Calculated properties

r²SCAN run on WSe2, neutral Se vacancy (VSe) in a sheet, Se-rich case, periodic cell with 36 atoms (remark: doubtful: it includes the strain energy of another functional's geometry) finished: defect formation energy = 2.95 eV
r²SCAN run on CaCo2As2 [I4/mmm], (101) surface, 11.2 Å film (remark: doubtful: it includes the strain energy of another functional's geometry) finished: surface energy = 1.22 J/m2
PET-OMat-S (machine-learned potential) run on TiNbRu4Al2 [P4/mmm, No. 123], Zn incorporated on the Al sublattice (ZnAl) (site 1 of 2), 1 of 8 replaced finished: substitution energy = 1.74 eV
GGA-PBE run on LiMnAs [P4/nmm, No. 129] (remark: not the ground state) finished: density of states within about 0.4 eV of the Fermi level = 0.623 states/eV per atom, spin polarisation near the Fermi level = -24.84 %, largest spin moment on one atom = 2.074 μB; vs experiment: LiMnAs (tetragonal, antiferromagnetic, P4/nmm): ordered moment 3.72 μB (for Mn, 1.6 K, neutron powder diffraction)
DFT-LDA run on alpha-quartz SiO2 [P3221], (0001) surface, 7.4 Å film (remark: doubtful: it includes the strain energy of another functional's geometry) finished: surface energy = 2.47 J/m2; vs experiment: SiO2 (quartz, P3121): mean surface energy 0.78 J/m² (powder)
GGA-PBEsol run on TiVO4 [Cmmm, No. 65] (remark: doubtful: it includes the strain energy of another functional's geometry) finished: energy of formation = -2.86 eV/atom
optB86b-vdW run on Ta3Ge4Si2 [C2] finished: density of states within about 0.2 eV of the Fermi level = 0.391 states/eV per atom
PBE+D3(BJ) run on WMoS3Se [P3m1], neutral Li interstitial, 24-atom cell, from the pure elements finished: defect formation energy = -0.70 eV